Computed values

Crystal  Symmetry  System  expt.  Theory  Remark  Result
trigonal Al₃HoCl₁₂  P3₁12  (2-1-12)-oriented surface  -  r2SCAN+rVV10  perhaps lowered by a distortion  surface energy per unit area 0.2 J m⁻²
tetragonal Al₄Fe₃Mn  P4/mmm  (103)-oriented surface  -  DFT (r2SCAN)  -  surface energy per unit area 1.7 J m⁻²
Zr2(PO4)2(SeO4)  Pc  -  -  G0W0@r2SCAN  -  theoretical smallest direct gap from G₀W₀, neglecting the electron–hole interaction 6.84 eV
FeB-type HfSi  -  -  -  DFT (r2SCAN)  -  current spin polarization P (majority minus minority) 0.00 %; lowest intraband plasma frequency over all polarization directions 2.85 eV; largest plasma energy ħω_p along any direction 3.06 eV; ρλ 32.2 10⁻¹⁶ Ω m²; (ρλ)_min (best transport axis) 29.3 10⁻¹⁶ Ω m²; ρ × λ (worst-case axis) 35.2 10⁻¹⁶ Ω m²
rhombohedral Al₂Zn₁₅La₂  R-3m  -  -  DFT (r2SCAN)  -  product λ⟨ω²⟩ of EPC constant and mean square phonon frequency in r2SCAN, with any SOC correction 79 meV²; logarithmic average phonon frequency ω_log in r2SCAN, including any spin-orbit correction 15.0 meV
hexagonal Al₆Sr₅  P-6m2  (10-10)-oriented surface  -  DFT (r2SCAN)  -  surface energy per unit area 0.7 J m⁻²
2H-MoTe2  P63/mmc  -  -  DD-r2SCANH with spin-orbit coupling  -  bandgap difference (lowest direct − fundamental, DD-r2SCANH) 0.22 eV
inverse perovskite InEr₃N  -  -  volume 21.25 Å³/atom (diffraction)  DFT (r2SCAN)  -  atomic volume 21 A^3/atom
monoclinic CdCu₂SiTe₂S₂  C2  -  -  r2SCAN's bands fitted to HSE06's (with spin-orbit coupling)  -  input bandgap (HSE06+SOC) 1.58 eV
La3Sb2Te  Immm  -  -  r2SCAN+rVV10  -  magnetic moment per atom 0.0 μB per atom
triclinic Ga₂CaSi₂O₈  P-1  gap: HSE06, wavelength: 589, thickness: 500  -  r2SCAN+rVV10  -  theoretical Kane energy EP of the lowest direct interband transition 0.00 eV
NiAs-type SnCu  -  -  -  phonons alone in r2SCAN, at 300 K  -  electronic mean free path ℓ at T = 300 K calculated with r²SCAN 16.2 nm
tetragonal Nb₃S₂  I4/mmm  -  -  r2SCAN+rVV10  -  atomic volume 17 A^3/atom
trigonal Ca₂BaP₂  P-3m1  -  -  r2SCAN+rVV10  -  atomic volume 31 A^3/atom
orthorhombic Y₂TeS₂  Immm  -  -  strained cells' stresses (r2SCAN+rVV10)  -  longitudinal elastic stiffness given to AMSET 85 GPa
Zr6C5  C2/m  -  -  DFT (r2SCAN)  -  Drude plasma frequency calculated with r2SCAN 3.55 eV; 300 K resistivity of 8-nm-wide square nanowires calculated with the r²SCAN functional 33.6 micro-ohm cm; ρph(77 K) from Ziman's formula with r2SCAN 1.21 micro-ohm cm; electron transport lifetime τtr at 300 K (Drude model, r2SCAN) 19.0 fs; temperature coefficient of resistivity (TCR) due to electron-phonon scattering at 300 K, calculated with r2SCAN 0.493 % per K; maximum-to-minimum directional resistivity ratio 1.41